First-principles data

When AlIn2GaN4 (aluminum indium gallium nitride) (Cm) (superlattice, 1/1 stacking) is calculated with PBE0@PBE, the calculated band-gap energy is 2.33 eV. In experiments on WMoSe2S2 (alloy, P63/mmc), the optical gap is 1.74 eV (nanostructure, UV-Vis absorbance). We ran rev-vdW-DF2 on WMoSe2S2 (P3m1) and found that its calculated band-gap energy is 0.80 eV. Experiment gives AlN (P63mc) a band gap of 6.02 eV (298 K, direct). We ran HSE06@PBE on wurtzite aluminum nitride (P63mc) and found that its calculated band-gap energy is 5.53 eV. When AlBN2 (P3m1) is calculated with PBEsol, the calculated band-gap energy is 4.04 eV.